Computed values

CaZn₃Ge₂ (C2/m), (100) face, d_slab = 21.5 Å / vdW-DF3-opt2 (remark: doubtful: it includes the strain energy of another functional's geometry) / surface energy per unit area 0.94 J/m^2
2H β-gallium selenide, Ru-for-Ga substitution, site fraction 1/16 / HSE06+D3(BJ) / theoretical largest eigenvalue gap in the neighborhood of the Fermi level 0.269 eV / theoretical energy gap between occupied and unoccupied states 0.000 eV; vs experiment: undoped GaSe (P63/mmc): band gap = 2.0 eV
Pd₂AgSb, film, in (110) orientation,, thickness ≈ 9 Å, indices referred to the ordered cell, Li substituted for the outermost Ag / BLYP (remark: doubtful) / density of states N(E) averaged over approximately EF ± 0.2 eV 0.400 states/eV per atom
SrMgPd₄Sn₂ (R3̄m), (112̄0) face, d_slab = 4.5 Å / PBEsol (remark: doubtful) / density of states N(E) averaged over approximately EF ± 0.2 eV 0.525 states/eV per atom